compound & symmetry & case & method & remark & result & expt. \\
\hline
molybdenum & Im-3m & - & PBE & - & density of states within about 0.2 eV of the Fermi energy 0.630 states/eV per atom; average Fermi velocity 7.782 10⁵ m/s & - \\
Si2N2O & Cmc21 & - & PET-OMat-S+D3(BJ) (machine-learned potential) & - & V/N 12 Å^3/atom & volume 11.82 Å³/atom (diffraction) \\
AsP & R3m & - & LDA & - & ΔH_mix from the R-3m end members As and P 49.11 meV per atom; G_Hill 56.28 GPa; Hill-averaged Young's modulus 132.6 GPa; Poisson's ratio (Hill) 0.178 & - \\
La3Co4Sn13 & Pm-3n & Zn(Sn) (12-fold site), 1/26 substitution & PBE & - & density of states within about 0.4 eV of the Fermi energy 0.405 states/eV per atom & - \\
ordered K0.75Na0.25 & Fm-3m & - & PBEsol & - & density of states within about 0.4 eV of the Fermi energy 0.665 states/eV per atom; G_Hill 1.50 GPa; Hill-averaged Young's modulus 4.04 GPa; ΔH_mix from the Im-3m end members K and Na 14.97 meV per atom; Poisson's ratio (Hill) 0.345 & - \\
α-quartz SiO2 & P3121 & - & LDA & doubtful: it includes the strain energy of another functional's geometry & ΔH_f -3.0 eV atom⁻¹ & formation enthalpy -910.7 kJ/mol (alpha quartz, single crystal, 298.15 K) \\
ordered WSe1.25S0.75 & Cm & Bi(S) (site 1 of 3), 1/6 substitution & r2SCAN+D3(BJ)-ATM & doubtful: it includes the strain energy of another functional's geometry & substitution energy E_sub 3.2 eV & - \\
V4Fe4Bi3As & P-43m & - & SevenNet-l3i5 (machine-learned potential) & - & V/N 17 Å^3/atom & - \\
lithium cobaltate & P4/mmm & - & PBE+U & - & density of states within about 0.2 eV of the Fermi energy 0.229 states/eV per atom; average Fermi velocity 3.583 10⁵ m/s; spin polarization around the Fermi energy -24.29 %; maximum spin magnetic moment on a single atom 2.972 μ_B & - \\
galena (PbS) & Fm-3m & (001) surface, 6.0 Å film & r2SCAN & - & electron affinity χ 2.5 eV & PbS (Fm-3m): electron affinity 4.6 eV (300 K) \\
(100)-oriented ordered Zr0.5Ti0.5O2 surface & C2/m & 10.1 Å thick film & PBEsol & - & calculated VBM–CBM gap 2.0 eV & bulk Zr0.5Ti0.5O2 (alloy, Pbcn): band gap 3.65 eV (diffuse reflectance at room temperature) \\
HfMoN2 & P-6m2 & - & PET-OMAD-S (machine-learned potential) & - & G_Hill 125.2 GPa; Hill-averaged Young's modulus 327.5 GPa; C11 439.1 GPa; C12 194.9 GPa; C13 209.4 GPa; C33 459.2 GPa & - \\
Sc2TaNbN4O2 & Amm2 & - & PBE & doubtful & m_h* (harmonic average over directions) 0.597 m₀ & - \\
beta-GaSe & P63/mmc & sheet, 3 layers & HSE06@PBE & - & ionization energy 5.7 eV & GaSe (phase not stated): ionisation energy 5.4 eV \\
zinc-blende InSb & F-43m & Fe substituting for In, 1 in 16 & PBEsol & - & total magnetization of the cell 3 μ_B; maximum spin magnetic moment on a single atom 2.589 μ_B & - \\
zinc-blende tin monocarbide & F-43m & - & PBEsol & - & V/N 16 Å^3/atom & - \\
In5P4Sb & R3m & - & PET-OMat-S+D3(BJ) (machine-learned potential) & doubtful: the cell is unstable against strain in DFT & C44 21.34 GPa; Poisson's ratio (Hill) 0.308; calculated Vickers hardness (empirical relation) 3.767 GPa; longitudinal sound velocity v_l (polycrystalline) 4.241 km/s; transverse sound velocity v_t of the polycrystalline aggregate 2.235 km/s; elastic-constant Debye temperature T_D 247.2 K & - \\
Zr4GeSb7 & Pm & Sb(i)[0], 24-atom cell, chemical potentials of the pure elements & LDA & doubtful: it includes the strain energy of another functional's geometry & formation energy E_f 4.4 eV & - \\
Mo2SSe2Te & P3m1 & Br(Se) (site 2 of 2), dopant: Br, 25% & rev-vdW-DF2 & - & unit-cell edge length a 3.322 angstrom; lattice parameter c 13.32 angstrom; average bond length at the dopant site (3 nearest neighbors) 2.711 angstrom; per-atom volume change ΔV/V_0 1.370 % & - \\
3R-tungsten disulphide & - & 2D sheet, 1-layer slab & HSE06@PBE & - & calculated smallest direct gap 2.372 eV & bulk WS2 (3R, R3m): smallest direct gap 2.06 eV (77 K, A exciton transition energy, exciton binding not added) \\
SnGeSeO3 & - & 2D sheet & PET-MAD-S 1.6 (machine-learned potential) & doubtful: the cell and its end members may not have kept one structure & alloy formation energy referenced to the corresponding SnGeO4 and SnGeSe4 sheets 114.3 meV per atom & - \\
(110)-oriented GeBiTe2 surface & P2/m & 12.3 Å thick film & PBE & - & WF 4.0 eV & - \\
double perovskite cesium sodium lanthanum chloride & - & Ca(Na), 1/4 substitution & PBE0@PBE & doubtful: differences from other cells or methods may come from unequal k-meshes, smearings or other settings & total magnetization of the cell 0.985 μ_B; maximum spin magnetic moment on a single atom 0.077 μ_B & - \\
hcp Cu & P63/mmc & (0001) surface, 6.2 Å film & r2SCAN & doubtful: it includes the strain energy of another functional's geometry & surface energy γ 1.6 J m⁻² & Cu (Fm-3m): mean surface energy 1.75 J/m² (in ultra high vacuum or helium) \\